## Fe₃Mn₂ in Fmmm
DFT (PBEsol) results
net magnetic moment μ: 1.59 μB/atom

## MoSe₄W in P6̄m2, neutral Li in an interstitial position, 24-atom supercell
HSEsol results
calculated largest Eg near the Fermi energy: 0.893 eV
calculated E_LUMO − E_HOMO: 0.000 eV
largest atomic spin magnetic moment: 0.428 μB
measured: Mo0.5W0.5Se2 (monolayer, P63/mmc): optical gap 1.57 eV (monolayer, 300 K, photoluminescence)

## FeTi in Pm3̄m
AM05 results
density of electronic states g(E) within roughly 0.4 eV on either side of the Fermi level: 0.446 states/eV per atom

## Zr3N2 in R-3c
DFT (PBE) results
density of electronic states g(E) within roughly 0.4 eV on either side of the Fermi level: 0.467 states/eV per atom

## AlC₂V in P6₃mc, (112̄0) surface plane, 4.9 Å thin film
DFT (PBEsol) results
ionization potential: 4.55 eV

## BaPtSi3 in I4mm
r2SCAN meta-GGA results
lattice parameter along the a axis: 4.421 Å
length of lattice vector c: 10.09 Å
calculated density: 7.020 g/cm^3
average nearest-neighbor distance ⟨dNN⟩: 2.651 Å
minimum nearest-neighbour distance: 2.458 Å
measured: a = 4.409, c = 10.013 Å (BaNiSn3 type)

## WMoTe4 in Pmn21, sheet, 2 layers
rVV10 results
density of electronic states g(E) within roughly 0.2 eV on either side of the Fermi level: 0.234 states/eV per atom

## Ba₃P₂SZn in P4/mmm, (110) surface plane, 9.9 Å thin film
DFT (PBE) results
average nearest-neighbor distance ⟨dNN⟩: 2.724 Å
slab thickness d between the centres of the outermost atoms: 6.687 Å
minimum nearest-neighbour distance: 2.215 Å

## MoN₂Ti in C2/m, neutral Mo vacancy defect (site 3 of 3), 32-atom supercell
r2SCAN meta-GGA results
density of electronic states g(E) within roughly 0.4 eV on either side of the Fermi level: 0.408 states/eV per atom

## Zn5SeTe4 in R3m, (11-20) surface, 8.5 Å film
WC results
remark: doubtful: it includes the strain energy of another functional's geometry
surface energy: 0.34 J m⁻²

## fluorite-type PtAl2 in Fm-3m, (311) surface, 10.7 Å film
DFT (PBEsol) results
surface energy: 1.88 J m⁻²

## zinc-blende GaP in F4̄3m
DFT (PBE) results
volume: 21.0 Å3/atom
measured: volume 20.24 Å³/atom (diffraction)

## CoCuPt in P3m1, (112̄0) surface plane, 5.3 Å thin film
DFT (PBEsol) results
surface energy: 2.18 J m⁻²

## 3R-MoSe₂, two-dimensional structure, 3-layer
HSE06@PBE results
remark: doubtful
E_vac − E_CBM: 3.75 eV

## AsIn, (110) surface slab, around 9 Å in thickness
LAK results
ionization potential: 5.21 eV

## C₂CrTi in R3̄m
DFT (PBE) results
remark: doubtful
lattice parameter along the a axis: 2.958 Å
length of lattice vector c: 14.56 Å

## hexagonal BiNa₃ in P6₃/mmc, (0001) surface plane, 14.4 Å thin film
DFT (PBEsol) results
remark: doubtful: the gap is so narrow that the bands may be crossed or inverted
calculated band gap: 0.03 eV
measured: BiNa3 (6-layer polytype, P63/mmc): band gap 0.07 eV (film, 3 layers, 4.5 K, scanning tunnelling spectroscopy)

## GeMg₄O₈Si in P3m1
HSE03 results
calculated largest Eg near the Fermi energy: 5.625 eV
calculated E_LUMO − E_HOMO: 5.625 eV

## Bi₂Sb₂SeTe₅ in Pm, two-dimensional structure, 2-layer
PET-OMat-S+D3(BJ) (machine-learned potential) results
cleavage energy Ecl: 0.41 J m⁻²

## L12 LaSn₃ in Pm3̄m
DFT-LDA results
remark: doubtful
density of electronic states g(E) within roughly 0.2 eV on either side of the Fermi level: 0.601 states/eV per atom
⟨vF⟩: 6.091 10⁵ m/s

## MoS₃SeW in Cm
PBE+D3(BJ) results
average interlayer spacing: 6.150 Å

## CuO in P4₂/mmc, (101) surface plane, 5.1 Å thin film
DFT-LDA results
electron work function: 6.05 eV
measured: CuO (tenorite, C2/c): work function 5.3 eV

## Br₄CoNi in C2/m, two-dimensional structure, 1-layer
rev-vdW-DF2 results
electron work function: 6.02 eV

## CaCo2As2, (101) film, about 11 Å thick (on the ordered crystal's own axes), with P for the outermost As
DFT (PBE) results
net magnetic moment μ: 0.11 μB/atom